Calculated properties

Compound	Symmetry	Method	Result	lab value
tetragonal WGe2 (tungsten digermanide)	I4/mmm, tetragonal	r2SCAN meta-GGA	ħω_p 2.8 eV; ⟨v_F²⟩^(1/2) 0.52 ×10⁶ m/s; spin-summed density of states at the Fermi energy 0.17 per eV per atom; λ_ep 0.20; transport electron-phonon coupling constant 0.20; phonon energy at 50% of the integrated transport EPC strength λ_tr 18 meV	-
NiAs-type CuSn	-	PBEsol with spin–orbit coupling	ħω_p 8.1 eV; ⟨v_F²⟩^(1/2) 1.20 ×10⁶ m/s; spin-summed density of states at the Fermi energy 0.32 per eV per atom; λ_ep 0.32; transport electron-phonon coupling constant 0.33; phonon energy at 50% of the integrated transport EPC strength λ_tr 12 meV	-
FeCo4	I4/m	DFT (PBEsol)	ħω_p (majority spin) 5.6 eV; majority-spin density of states at the Fermi level 0.15 per eV per atom; majority-spin electron–phonon coupling constant λ 0.11; transport EPC parameter in the majority spin channel 0.10; minority-spin plasma energy 2.6 eV; density of states at the Fermi energy in the minority spin channel 0.86 per eV per atom	-
rhombohedral Zr2GaC	R-3m, rhombohedral	r2SCAN meta-GGA	ħω_p 4.2 eV; ⟨v_F²⟩^(1/2) 0.62 ×10⁶ m/s; spin-summed density of states at the Fermi energy 0.30 per eV per atom; λ_ep 0.36; transport electron-phonon coupling constant 0.39; phonon energy at 50% of the integrated transport EPC strength λ_tr 18 meV	-
cubic BiPtSe	P2_13, cubic	PBEsol with spin–orbit coupling	ħω_p 3.3 eV; ⟨v_F²⟩^(1/2) 0.44 ×10⁶ m/s; spin-summed density of states at the Fermi energy 0.50 per eV per atom; λ_ep 0.52; transport electron-phonon coupling constant 0.50; phonon energy at 50% of the integrated transport EPC strength λ_tr 8.7 meV	-
orthorhombic LaPdAg2	Cmcm, orthorhombic	r2SCAN meta-GGA	ħω_p 3.7 eV; ⟨v_F²⟩^(1/2) 0.53 ×10⁶ m/s; ħω_ln 8.2 meV; λ-weighted rms phonon frequency √⟨ω²⟩ 10 meV; λ⟨ω²⟩ 31 meV²; phonon energy at 50% of the integrated e-ph coupling strength λ 9.2 meV	-
trigonal YAl2Si2	P-3m1, trigonal	r2SCAN meta-GGA	ħω_p 4.7 eV; ⟨v_F²⟩^(1/2) 0.75 ×10⁶ m/s; ħω_ln 21 meV; λ-weighted rms phonon frequency √⟨ω²⟩ 28 meV; λ⟨ω²⟩ 220 meV²; phonon energy at 50% of the integrated e-ph coupling strength λ 21 meV	-
orthorhombic SmGaSb2	C222_1, orthorhombic	r2SCAN meta-GGA	ħω_p 3.3 eV; ⟨v_F²⟩^(1/2) 0.77 ×10⁶ m/s; ħω_ln 11 meV; λ-weighted rms phonon frequency √⟨ω²⟩ 13 meV; λ⟨ω²⟩ 50 meV²; phonon energy at 50% of the integrated e-ph coupling strength λ 12 meV	-
hexagonal DyPt4In4	P6_3/mmc, hexagonal	r2SCAN meta-GGA	plasma frequency along the a axis 5.9 eV; plasma frequency ω_p along c 2.9 eV	-
tetragonal ZrGeTe	P4/nmm, tetragonal	r2SCAN meta-GGA	ħω_p 3.4 eV; ⟨v_F²⟩^(1/2) 0.72 ×10⁶ m/s; ħω_ln 16 meV; λ-weighted rms phonon frequency √⟨ω²⟩ 21 meV; λ⟨ω²⟩ 81 meV²; phonon energy at 50% of the integrated e-ph coupling strength λ 22 meV	-
orthorhombic TbPdSn	Pnma, orthorhombic	r2SCAN meta-GGA	plasma frequency along the a axis 3.5 eV; plasma frequency along the b axis 4.2 eV; plasma frequency ω_p along c 3.5 eV	-
CuRh2Se4	Fd-3m	r2SCAN meta-GGA	ħω_p 2.0 eV; ⟨v_F²⟩^(1/2) 0.18 ×10⁶ m/s; spin-summed density of states at the Fermi energy 0.86 per eV per atom; λ_ep 0.83; transport electron-phonon coupling constant 0.83; phonon energy at 50% of the integrated transport EPC strength λ_tr 12 meV	electron–phonon coupling constant 0.64 (cubic spinel, ceramic, by McMillan's formula, specific heat and Tc)
orthorhombic YRh4Ge2	Pnma, orthorhombic	DFT (PBEsol)	ħω_p 2.0 eV; ⟨v_F²⟩^(1/2) 0.24 ×10⁶ m/s; ħω_ln 13 meV; λ-weighted rms phonon frequency √⟨ω²⟩ 16 meV; λ⟨ω²⟩ 72 meV²; phonon energy at 50% of the integrated e-ph coupling strength λ 13 meV	-
orthorhombic Zr6ON2	Pnnm, orthorhombic	r2SCAN meta-GGA	plasma frequency along the a axis 2.4 eV; plasma frequency along the b axis 2.5 eV; plasma frequency ω_p along c 1.8 eV	-
orthorhombic BaSi6	Cmcm, orthorhombic	r2SCAN meta-GGA	ħω_p 4.4 eV; ⟨v_F²⟩^(1/2) 0.64 ×10⁶ m/s; spin-summed density of states at the Fermi energy 0.36 per eV per atom; λ_ep 0.64; transport electron-phonon coupling constant 0.59; phonon energy at 50% of the integrated transport EPC strength λ_tr 19 meV	-
MoIr3	P63/mmc	r2SCAN meta-GGA	ħω_p 5.6 eV; ⟨v_F²⟩^(1/2) 0.55 ×10⁶ m/s; spin-summed density of states at the Fermi energy 0.57 per eV per atom; λ_ep 0.40; transport electron-phonon coupling constant 0.41; phonon energy at 50% of the integrated transport EPC strength λ_tr 19 meV	-